SevenNet-l3i5 (machine-learned potential) gives Ta₂MoOs (space group Fm3̄m) (+3% biaxial strain in the (001) plane) a lowest optical phonon at the zone centre (negative if imaginary) of 95.86 cm⁻¹.
revPBE+D3(BJ) gives PbSnPBi (space group R3m) a lowest optical phonon at the zone centre (negative if imaginary) of 24.50 cm⁻¹.
PET-MAD-S 1.6+D3(BJ) (machine-learned potential) gives TiSiC₂ (space group P6₃mc) a lowest optical phonon at the zone centre (negative if imaginary) of 128.9 cm⁻¹.
PET-MAD-S 1.6 (machine-learned potential) gives Ga7P4Sb3 (space group Cm) a lowest optical phonon at the zone centre (negative if imaginary) of 55.94 cm⁻¹.
DFT (PBE) gives tetragonal YOCl (space group P4/nmm) (+4.5% biaxial strain in the (110) plane, other dimensions held) a lowest optical phonon at the zone centre (negative if imaginary) of 20.83 cm⁻¹, a mean electronic relative permittivity of 4.071 and a long-wavelength refractive index (mean over directions) of 2.018.
DFT (PBE) gives Si (space group Ia3̄) a lowest optical phonon at the zone centre (negative if imaginary) of 155.1 cm⁻¹.
r2SCAN meta-GGA predicts that Au₃In (space group Pm3̄m) has a lowest optical phonon at the zone centre (negative if imaginary) of 44.64 cm⁻¹.
DFT (PBE) predicts that GeSiS4 (space group I-4) (-1.5% uniaxial strain along [001]) has a lowest optical phonon at the zone centre (negative if imaginary) of 99.77 cm⁻¹.
rev-vdW-DF2 gives graphite (C) (space group P63/mmc) (-2.4% biaxial strain in the (0001) plane) a lowest optical phonon at the zone centre (negative if imaginary) of 47.44 cm⁻¹.
PBE+D3(BJ) predicts that Li₃AgAuCl₅ (space group Imm2) has a lowest optical phonon at the zone centre (negative if imaginary) of -30.58 cm⁻¹.
DFT (PBEsol) predicts that zinc-blende CdTe (space group F4̄3m) (+3.6% uniaxial strain along [001]) has a lowest optical phonon at the zone centre (negative if imaginary) of 138.9 cm⁻¹.
Measurements on LaScO3 (Pnma) find a refractive index of 2.15 (film, ellipsometry at 400 nm). DFT (PBEsol) predicts that LaScO3 (space group P3m1) (on the lattice of LaYO3) has a lowest optical phonon at the zone centre (negative if imaginary) of 115.8 cm⁻¹, a mean electronic relative permittivity of 4.956, a long-wavelength refractive index (mean over directions) of 2.226 and a birefringence (extraordinary less ordinary index) of -0.043.
DFT-LDA gives a sheet of AsSbSTe2 a lowest optical phonon at the zone centre (negative if imaginary) of 56.61 cm⁻¹.
In experiments on unstrained NaOH (orthorhombic, Cmcm), the refractive index is 1.47 (at 589 nm, middle principal value). DFT (PBEsol) gives monoclinic NaOH (+2% biaxial strain in the (001) plane, other dimensions held) a lowest optical phonon at the zone centre (negative if imaginary) of -361.0 cm⁻¹, a mean electronic relative permittivity of 2.431 and a long-wavelength refractive index (mean over directions) of 1.559.
PET-OMAD-S (machine-learned potential) predicts that Ta2O5 (space group Cmmm) (-1.5% uniaxial strain along [100]) has a lowest optical phonon at the zone centre (negative if imaginary) of 18.97 cm⁻¹.
SevenNet-0 (machine-learned potential) gives CuNi₃ (space group Pm3̄m) a lowest optical phonon at the zone centre (negative if imaginary) of 176.2 cm⁻¹.
GFN1-xTB (tight binding) predicts that Si3GeSn2 (space group I-4m2) (at 1 GPa) has a lowest optical phonon at the zone centre (negative if imaginary) of 20.79 cm⁻¹.
DFT (PBEsol) gives TaWN₂ (space group Pmm2) a lowest optical phonon at the zone centre (negative if imaginary) of 142.6 cm⁻¹.
vdW-DF-cx gives Cr₃GaO (space group Pm3̄m) (at 5 GPa) a lowest optical phonon at the zone centre (negative if imaginary) of -49.46 cm⁻¹.
PET-OMat-S+D3(BJ) (machine-learned potential) predicts that half-Heusler HfNiSi (at 8 GPa) has a lowest optical phonon at the zone centre (negative if imaginary) of 270.4 cm⁻¹.
DFT-LDA predicts that Cd₂PI (space group P3m1) (-0.8% biaxial strain in the (0001) plane) has a lowest optical phonon at the zone centre (negative if imaginary) of 27.35 cm⁻¹.
PBE+D3(BJ) gives CdHgBr₂I₂ (space group P4̄m2) a lowest optical phonon at the zone centre (negative if imaginary) of 10.54 cm⁻¹.
r2SCAN+D3(BJ) predicts that tetragonal perovskite BaTiO₃ (+2.4% biaxial strain in the (100) plane) has a lowest optical phonon at the zone centre (negative if imaginary) of -226.4 cm⁻¹.
MACE-MPA-0 (machine-learned potential) gives Ti₂GeO₆ (space group C2) a lowest optical phonon at the zone centre (negative if imaginary) of 74.58 cm⁻¹.
DFT (PBE) gives KLuSTe (space group R3m) a lowest optical phonon at the zone centre (negative if imaginary) of 84.93 cm⁻¹.
PET-MAD-S 1.6 (machine-learned potential) gives InAlPAs (space group P3m1) (+3% uniaxial strain along [11-20]) a lowest optical phonon at the zone centre (negative if imaginary) of 73.92 cm⁻¹.
PET-MAD-S 1.6 (machine-learned potential) predicts that In₅Ga₃N₈ (space group Cmm2) has a lowest optical phonon at the zone centre (negative if imaginary) of 96.83 cm⁻¹.
SevenNet-0 (machine-learned potential) gives double perovskite Ba₂CoReO₆ a lowest optical phonon at the zone centre (negative if imaginary) of 98.42 cm⁻¹.
DFT (PBE) predicts that In2GaAs3 (space group Imm2) (+1% biaxial strain in the (001) plane) has a lowest optical phonon at the zone centre (negative if imaginary) of 53.30 cm⁻¹.
DFT (PBEsol) gives Ga₄Al₂P₃N₃ (space group Pm) a lowest optical phonon at the zone centre (negative if imaginary) of 59.83 cm⁻¹.
DFT (PBE) gives Be₂Cd₂SeTe₃ (space group R3m) a lowest optical phonon at the zone centre (negative if imaginary) of 29.62 cm⁻¹.
PET-MAD-S 1.6 (machine-learned potential) predicts that NiSb₂ (space group Pnnm) (+1.6% biaxial strain in the (010) plane) has a lowest optical phonon at the zone centre (negative if imaginary) of 80.27 cm⁻¹.